Calculated properties

formula & space group & system & functional & remark & mean atomic volume [Å³/atom] & lab value \\
\hline
trigonal Ba1 O6 P1 Pd1 & P312 & - & GGA-PBEsol & - & 13.4 & - \\
tetragonal intermetallic Ta4WV & P4/mmm & - & PET-MAD-S 1.6 (machine-learned potential) & - & 17.0 & - \\
Cd3ZnSe4 & R3m & - & r²SCAN & - & 27.3 & - \\
rhombohedral Al2 Ga2 P3 Sb1 & R3m & - & r²SCAN & - & 22.4 & - \\
rhombohedral calcium yttrium phosphide (CaY2P) & R-3m & - & N12 & - & 30.3 & - \\
monoclinic As1 P2 Sb1 & Cm & - & r2SCAN+D3(BJ) & - & 25.2 & - \\
monoclinic Ge1 H2 S1 & Cm & - & r2SCAN+rVV10 & - & 18.8 & - \\
monoclinic Li3 S1 Sb1 Se3 & Cm & - & HSE06 & - & 24.4 & - \\
cubic lithium yttrium platinum silicide (LiYPtSi) & F-43m & - & r2SCAN50 & - & 16.2 & - \\
tetragonal Li2 Mg2 P1 Sb1 & P4mm & - & HSE06 & - & 21.4 & - \\
rhombohedral Ag1 Ge1 P1 & R3m & - & r²SCAN & - & 22.1 & - \\
orthorhombic intermetallic YCu2Ag2Zn2 & Imm2 & - & LDA & - & 15.5 & - \\
cubic ordered Ta3Se0.5S0.5 & Pm-3 & - & OFR2 & - & 16.6 & - \\
rhombohedral ordered InAs0.4Sb0.6 & R3m & - & r2SCAN+SOC & - & 32.5 & - \\
rhombohedral Ba2 F1 N1 & R-3m & - & r²SCAN & - & 22.9 & - \\
orthorhombic Cu2 Ni1 P4 Pt1 Sr4 & Imm2 & +1% (001) biaxial strain & HSE06 & - & 21.1 & - \\
trigonal P1 Si1 & P-3m1 & - & r2SCAN+D3(BJ) & - & 20.4 & P1 Si1 (Cmc21): volume 20.64 Å³/atom (293 K, diffraction) \\
rhombohedral titanium tin platinum sulfide (TiSnPtS6) & R3 & +1.2% (0001) biaxial strain & rVV10 & - & 21.5 & - \\
tetragonal copper selenide (Cu2Se) & P4_32_12 & - & HSE06 & doubtful: it relaxed to a cell whose proportions differ from the given one's by over 8% & 17.1 & Cu2Se (F-43m): volume 16.60 Å³/atom (diffraction) \\
tetragonal Cs1 Cu1 K4 O2 Se1 & P4/mmm & +1.5% [001] uniaxial strain & r²SCAN & - & 29.3 & - \\
monoclinic In1 La1 S1 Se1 & Pm & - & TM & - & 24.9 & - \\
tetragonal Al1 B2 N2 P1 & I-4m2 & +3% [001] uniaxial strain & PET-OMAD-S (machine-learned potential) & - & 9.5 & - \\
tetragonal cesium rubidium calcium phosphide (CsRbCa2P2) & P4mm & - & PBE0 & - & 34.0 & - \\
hexagonal tin zinc nitride (Sn2ZnN) & P6_3/mmc & - & GGA-PBEsol & - & 17.7 & - \\